How well do first-principles methods describe KBS2 (R-3c)?

### Lattice constant c
| source | value | notes |
|---|---|---|
| hybrid DFT (HSE06) | 8.642 Å | calculated |
| expt. | 8.424 Å | diffraction |

### Volume
| source | value | notes |
|---|---|---|
| DFT-PBEsol | 24.34 Å³/atom | calculated |
| PET-OMat-S+D3(BJ) (machine-learned potential) | 24.07 Å³/atom | calculated |
| hybrid DFT (HSE06) | 25.62 Å³/atom | calculated |
| r2SCAN+rVV10 | 24.01 Å³/atom | calculated |
| DFT (r2SCAN) | 24.88 Å³/atom | calculated |
| expt. | 24.41 Å³/atom | diffraction |

### Lattice constant a
| source | value | notes |
|---|---|---|
| hybrid DFT (HSE06) | 15.7 Å | calculated |
| expt. | 15.52 Å | - |